* orthorhombic Ca2CuO3 (Immm, #71), double counting: following, kelvin: 600: PBEsol+DMFT at 600 K percentage of magnetic-ion-derived states at the poorer edge of the DMFT gap Eg, reported as 0 if Eg is zero or set by a wide band 47 %
* monoclinic MnFeO2 (C2/m, #12): r2SCAN+U mean atomic volume 10.6 Å3/atom
* antiperovskite Mn3PdN: PBE ΔHf -0.29 eV/atom
* Li2TcCl6 (C2): r²SCAN ΔHf -1.48 eV/atom
* hexagonal LiSr2Ni3 (P6_3/mmc, #194), non-spin-polarized: r²SCAN mean atomic volume 26.0 Å3/atom
* LiScSi2O6 pyroxene (C2/c, #15): the Bethe-Salpeter equation (on r2SCAN's bands) S1 exciton binding energy (BSE) 1.912 eV, splitting between the lowest singlet and the lowest bright exciton 395 meV, energy of the first non-dark singlet exciton relative to the lowest singlet 9 meV, total oscillator strength of the lowest bright exciton 0.24 per nm³, first bright exciton's oscillator strength in its most strongly absorbed polarisation 0.7 per nm³, singlet–triplet energy gap ΔEST 71.2 meV
* orthorhombic Li5AlGe2 (Pmmn, #59): PBE calculated band gap Eg 0.00 eV
* orthorhombic C3H6P2O3 (Pmn2_1, #31): r2SCAN+D4 mean atomic volume 10.7 Å3/atom [experiment: volume = 11.12 Å³/atom (173 K, diffraction)]
* β-V2N (P-31m, #162): r²SCAN density 6.21 g cm⁻³, energy relative to competing phases -119 meV/atom, cohesive energy 5.80 eV/atom, density of states at the Fermi level 0.51 per eV per atom [experiment: density = 5.99 g/cm³]
* CdZn2Se3 (Cc), no spin: r2SCAN+rVV10 ΔHf -0.79 eV/atom
* triclinic Be3H4F2 (P1, #1): r²SCAN ΔHf -1.17 eV/atom
* hexagonal Sr5CdPb3 (P6_3/mcm, #193): r²SCAN mean atomic volume 36.0 Å3/atom
* trigonal Sr3(CN2)NCl (P3m1, #156): DD-RSH-CAM with spin-orbit coupling calculated DD-RSH-CAM Eg(min. direct) − Eg(fundamental) 0.28 eV
* triclinic LiZnHB2O5 (P1, #1): HSE06 mean atomic volume 10.2 Å3/atom
* YPS (P21/m): r²SCAN ΔHf -1.80 eV/atom
* monoclinic Rh2GeS3 (P2_1, #4): PBE mean atomic volume 16.1 Å3/atom
* monoclinic Dy3Re2B10 (P2/m, #10): PBE bulk elastic modulus 213 GPa
* InVI3 (R3c): r2SCAN+U+rVV10 maximum magnetic moment on an individual atom 2.70 μ_B, magnetisation μ0M 0.00 T, energetic preference for ferromagnetism over the lowest-lying alternative ordering -7 meV per magnetic atom
* low-temperature Mg2NiH4: r2SCAN+rVV10 ΔHf -0.30 eV/atom
* cubic SrMgNiH4 (P2_13, #198): DD-r2SCANH with spin-orbit coupling calculated band gap Eg 3.13 eV
* tetragonal Sr3Zn6Ga2Ge4 (I4/mmm, #139): r²SCAN ΔHf -0.43 eV/atom
* defect chalcopyrite ZnIn2Te4: HSE06 calculated band gap Eg 1.73 eV [experiment: band gap = 1.4 eV (roughly, a direct gap, at an unstated temperature, by optical absorption)]
* Au7P10I (P-31m): HSE06 calculated Eg (direct) 1.11 eV
* cubic Mg2CoH6 (Fm-3m, #225): r²SCAN Fermi-level DOS projected onto H s states 0.044 per eV per atom of any kind
* KRuWO6 (Pmmm): r²SCAN net magnetic moment μ 0.00 Bohr magnetons per atom
* BeAlON (P-3m1): r²SCAN shear modulus μ 190 GPa, Young's modulus 452 GPa
* MgOsSi (P4/nmm), wavelength: 633, thickness: 10: r2SCAN, for the best-conducting or the mean polarisation first plasmon energy Ep (best-conducting or mean polarisation) 20.42 eV
* rhombohedral Mg2Ti2C (R-3m, #166), non-spin-polarized: r²SCAN shear modulus μ 44 GPa, Young's modulus 113 GPa
* UNSe (R-3m): r²SCAN (remark: the magnetic order is undecided) maximum magnetic moment on an individual atom 1.01 μ_B, magnetisation μ0M 0.00 T, magnitude of the spin polarisation of the Fermi-level density of states 0.0 %, energetic preference for ferromagnetism over the lowest-lying alternative ordering 0.0 meV per magnetic atom
* tetragonal Fe6Rh2N (P4mm, #99), double counting: fixed, kelvin: 600: PBEsol+DMFT at 600 K with a fixed double counting, paramagnetic Eg (DMFT, paramagnetic) 0.0 eV, maximum persistent local magnetic moment along one axis in the paramagnetic state (DMFT) 2.5 μ_B, max. local √⟨m_z²⟩ (DMFT) 2.76 μ_B
* MnBr2 (P-3m1), transition: Curie: r2SCAN+rVV10 fit to orders paramagnetic Curie temperature θp by total-energy mapping of magnetic orders -183 K, magnon band width W_mag (fit to spin configurations) 33 meV, spin stiffness D (fit to magnetic orderings) 102 meV Å² [experiment: MnBr2 (phase not stated): Curie-Weiss temperature = -2 K (70 to 180 K)]
* antifluorite Na2O: HSE06 calculated band gap Eg 3.50 eV